First-principles data

Q: What does PBEsol give for Zr4Ti2NbN7 (space group R-3m, No. 166)?
A: The elastic stiffness constant C33 is 457.8 GPa, the elastic stiffness constant C44 is 206.3 GPa and the ν (Hill average) is 0.255.

Q: What does LDA give for a neutral Ga vacancy (site 4 of 4) in Ga2AlN3 (space group Pm) (48-atom cell)?
A: The net magnetic moment of the simulation cell (spin only) is 3 μ_B and the largest atomic spin magnetic moment is 0.687 μ_B.

Task: estimate the r²SCAN result for substitutional Si on the Ga site in ordered LaGa0.5Al2.5 (space group Amm2, No. 38) (1 in 4) (remark: doubtful).
Answer: substitution energy 0.10 eV

Task: estimate the mTASK result for Ta substituting for Ni in L12 Ni3Fe (space group Pm-3m) (1 in 24) (remark: doubtful).
Answer: net magnetic moment of the simulation cell (spin only) 41.05 μ_B

Q: What does r²SCAN give for a (001) slab of ScZnSn (space group Pnma, No. 62) (12.3 Å film)?
A: The ⟨d_NN⟩ is 2.760 Å, the slab thickness between the outermost nuclei is 10.92 Å and the minimum atomic pair distance r_min is 2.619 Å.

Task: estimate the HISS result for Sr2Au3Ga6 (space group P-62m).
Answer: density of states within about 0.4 eV of the Fermi energy 0.329 states/eV per atom

Task: estimate the HSE06 result for a (11-20) slab of Ti2Ir3Sn2 (space group R3m, No. 160) (4.4 Å film).
Answer: density of states within about 0.2 eV of the Fermi energy 0.376 states/eV per atom

Q: What does r2SCAN+SOC give for a (110) slab of Y2SbTe (space group P4/mmm, No. 123) (18.3 Å film) (remark: doubtful)?
A: The work function Φ is 3.22 eV.

Task: estimate the HSE06 result for the (100) surface of ZrAl2Si (space group I4/mmm) (9.6 Å film).
Answer: theoretical energy band gap 0.00 eV

Task: estimate the rev-vdW-DF2 result for a (11-20)-oriented film of Y4PdCu2Zn (about 7 Å thick ({110} on the underlying cubic axes), with Au for the outermost Cu).
Answer: density of states within about 0.2 eV of the Fermi energy 0.850 states/eV per atom

Task: estimate the r2SCAN+rVV10 result for the neutral Se self-interstitial in Be2Zn3SSe4 (space group I-4m2, No. 119) (50-atom cell, from the pure elements).
Answer: defect formation enthalpy ΔH_f 2.20 eV

Task: estimate the r²SCAN result for substitutional Ge on the As site in Sr2YAsO6 (space group R-3, No. 148) (1 in 4).
Answer: substitution energy 0.98 eV

Q: What does PBEsol give for Hf substituting for Ti in Ti2WAl (space group Fm-3m) (1 in 16)?
A: The substitution energy is 0.41 eV.

Task: estimate the PET-OMAD-S (machine-learned potential) result for ordered Ga0.5Al0.5As0.125P0.125Sb0.75 (space group Cm, No. 8).
Answer: Voigt–Reuss–Hill shear modulus 28.30 GPa, Hill-averaged Young's modulus 72.12 GPa, highest Γ-point phonon frequency of the simulation cell 339.6 cm-1, mixing energy relative to Ga2Al2AsSb3 and Ga2Al2PSb3 in the P3m1 structure -0.564 meV atom⁻¹, ν (Hill average) 0.274 and empirically estimated Vickers hardness 4.273 GPa

Task: estimate the optB88-vdW result for neutral Zn on the Hf site in Hf2CuZn6 (space group P-3m1, No. 164) (27-atom cell, from the pure elements) (remark: doubtful: it includes the strain energy of another functional's geometry).
Answer: defect formation enthalpy ΔH_f 1.51 eV

Q: What does HSE06 give for substitutional Cl on the O site in BaTaRhO6 (space group P312, No. 149) (16.7% Cl)?
A: The theoretical ε(lowest unoccupied) − ε(highest occupied) is 1.766 eV, the net magnetic moment of the simulation cell (spin only) is 1 μ_B and the largest atomic spin magnetic moment is 0.584 μ_B.

Task: estimate the HSE06 result for WMoCrC3 (space group P3m1).
Answer: density of states within about 0.2 eV of the Fermi energy 0.157 states/eV per atom

Q: What does LDA give for a neutral Rh vacancy in LiRhGa2 (space group Fm-3m) (64-atom cell)?
A: The density of states within about 0.4 eV of the Fermi energy is 0.360 states/eV per atom.

Task: estimate the rev-vdW-DF2 result for CuBiSeTe (space group R-3m, No. 166).
Answer: volume 27.0 A^3/atom

Q: What does HSE06+BSE give for Mg4SeO3 (space group Pm-3m)?
A: The median of the optical transition energies is 7.607 eV.

Task: estimate the HSE06 result for a (10-10) slab of ScHfP2 (space group R-3m, No. 166) (5.3 Å film).
Answer: density of states within about 0.2 eV of the Fermi energy 0.476 states/eV per atom

Task: estimate the r2SCAN+D3(BJ) result for substitutional Se on the B site in Sc3TlB (space group R-3m, No. 166) (1 in 7).
Answer: density of states within about 0.4 eV of the Fermi energy 0.656 states/eV per atom

Task: estimate the HSE06 result for a (100) slab of FeIr2 (space group C2/m, No. 12) (4.7 Å film) (remark: not the ground state).
Answer: total magnetic moment per atom 1.35 Bohr magnetons per atom

Q: What does r²SCAN give for Y4ScS4 (space group I4/m, No. 87)?
A: The E_f is -2.00 eV per atom.

Q: What does r²SCAN give for substitutional Au on the Zr site in ZrSiO4 (space group I41/amd, No. 141) (1 in 6)?
A: The a-axis lattice constant is 6.645 Å, the unit-cell parameter c is 6.018 Å, the average distance from the impurity site to the 8 nearest atoms is 2.300 Å and the ΔV/V (per-atom volumes) is 1.136 %.

Task: estimate the r²SCAN result for LiTiIrSn (space group F-43m, No. 216).
Answer: volume 15.5 A^3/atom

Task: estimate the HISS result for a (110) slab of ZnV2O6 (space group Amm2, No. 38) (3.7 Å film).
Answer: theoretical energy band gap 4.96 eV
As measured, bulk ZnV2O6 (C2/m) has a band gap of 2.09 eV (powder, diffuse reflectance).

Task: estimate the r²SCAN result for the neutral S self-interstitial in PtTiNb2S8 (space group P3m1, No. 156) (36-atom cell).
Answer: density of states within about 0.4 eV of the Fermi energy 0.360 states/eV per atom

Q: What does r²SCAN give for a neutral Al vacancy in Pt5AlSn (space group P4/mmm) (28-atom cell)?
A: The density of states within about 0.4 eV of the Fermi energy is 0.640 states/eV per atom.

Q: What does r²SCAN give for a (110) slab of Nb2IrPd (space group P4/mmm, No. 123) (4.0 Å film)?
A: The surface energy is 2.46 J/m^2.

Task: estimate the PBEsol result for ordered Sr0.5Ca0.5O2 (space group C2, No. 5).
Answer: theoretical max. energy gap near E_F 2.999 eV and theoretical ε(lowest unoccupied) − ε(highest occupied) 2.999 eV

Task: estimate the v2-sregTM result for Hf5ZrN6 (space group P-6).
Answer: density of states within about 0.4 eV of the Fermi energy 0.529 states/eV per atom